Calculated properties

r2SCAN+D3(BJ) predicts that monoclinic Ga2Sc (P21/m, monoclinic) has a volume of 17.9 A^3/atom. Experiment gives Ga2Sc (Imma) a volume of 18.06 Å³/atom (diffraction).

DFT-HSE06 gives triclinic BrCl2Cu2HgI (P1, triclinic) (biaxial ε_∥ = -0.8%, (001) plane) a volume of 28.4 A^3/atom.

PET-OMAD-S (machine-learned potential) predicts that hexagonal WN2 (tungsten dinitride) (P-6m2, hexagonal) has a volume of 9.4 A^3/atom. In the lab, WN2 (R-3m) shows a volume of 13.18 Å³/atom (diffraction).

DFT-PBEsol gives chalcopyrite zinc tin arsenide a volume of 25.0 A^3/atom. As measured, it has a volume of 25.04 Å³/atom (diffraction).

DFT (LDA) predicts that orthorhombic FTeY (Cmcm, orthorhombic) has a volume of 23.1 A^3/atom.

DFT-PBEsol gives tetragonal CdPb4Se4Te (I4/m, tetragonal) a volume of 28.2 A^3/atom.

MACE-MPA-0 (machine-learned potential) predicts that MAX-phase CGaTa2 has a volume of 14.4 A^3/atom.

rigid-ion Morse (force field) predicts that orthorhombic O4Sr3Zn (Cmmm, orthorhombic) (remark: doubtful: it relaxed to a cell whose proportions differ from the given one's by over 8%) has a volume of 15.2 A^3/atom.

DFT (LDA) predicts that tetragonal Hf2Sn (I4/mmm, tetragonal) has a volume of 20.4 A^3/atom.

DFT-HSE06 gives tetragonal AgNPdSr2 (P4/mmm, tetragonal) a volume of 22.6 A^3/atom.

rVV10 predicts that HfTiSe4 (P2/m) (-2% biaxial strain in the (100) plane) has a volume of 23.5 A^3/atom.

M06-SX gives cubic InNiPdTi (F-43m, cubic) a volume of 15.2 A^3/atom.

DFT-HSE06 predicts that orthorhombic CuGaW2 (Pmmm, orthorhombic) has a volume of 14.5 A^3/atom.

HSEsol gives hexagonal Al3Ti4 (P6/mmm, hexagonal) a volume of 15.7 A^3/atom.

DFT-PBEsol predicts that trigonal Al2GaN2P (P3m1, trigonal) has a volume of 13.6 A^3/atom.

DFT-r2SCAN predicts that orthorhombic GeTi (Cmcm, orthorhombic) has a volume of 16.0 A^3/atom.

DFT (LDA) predicts that tetragonal AlBaCuSi2 (I-4m2, tetragonal) (under uniaxial strain of +0.8% in the [001] direction) has a volume of 18.9 A^3/atom.

SOGGA predicts that cubic zinc(II) selenide has a volume of 22.2 A^3/atom. Experiment gives ZnSe (F-43m) a volume of 22.76 Å³/atom (diffraction).

DFT-PBEsol gives InAl3As4 (Cm) a volume of 24.0 A^3/atom.

DFT-HSE06 gives monoclinic Al3C2NTi6 (Cm, monoclinic) a volume of 13.4 A^3/atom.

DFT-HSE06 gives diamond cubic Si (Fd-3m) a volume of 20.0 A^3/atom. As measured, it has a volume of 20.02 Å³/atom (diffraction).

DFT-r2SCAN gives Si3SnO6 (R-3m) a volume of 11.5 A^3/atom.

r2SCAN+rVV10 gives rhombohedral BiCd4P2Rb (R-3m, rhombohedral) a volume of 27.6 A^3/atom.

HISS predicts that inverse Heusler Fe2CoSi (F-43m) (remark: doubtful) has a volume of 11.7 A^3/atom.

optPBE-vdW predicts that Mg5C (R-3m) has a volume of 20.3 A^3/atom.

HISS predicts that rhombohedral In5NP4 (R3m, rhombohedral) has a volume of 23.0 A^3/atom.

DFT-r2SCAN gives monoclinic Ag10InSn (C2/m, monoclinic) (biaxial ε_∥ = +3%, (001) plane) a volume of 18.3 A^3/atom.

DFT-r2SCAN gives TaIr3 (P63/mmc) a volume of 14.8 A^3/atom. Experimentally, TaIr3 (Pm-3m) has a volume of 14.67 Å³/atom (diffraction).

r2SCAN+D3(BJ) gives tetragonal Bi2OS2 (P4/nmm, tetragonal) (biaxial ε_∥ = +1.5%, (110) plane) a volume of 22.2 A^3/atom.

PET-OMAD-S (machine-learned potential) predicts that monoclinic AsGa2P (Cm, monoclinic) has a volume of 21.4 A^3/atom.

mBEEF gives orthorhombic Pb2SSe2Sn (Imm2, orthorhombic) a volume of 28.3 A^3/atom.

EAM (force field) predicts that TaAu2Al (P63/mmc) (remark: doubtful: it relaxed to a cell whose proportions differ from the given one's by over 8%) has a volume of 18.9 A^3/atom.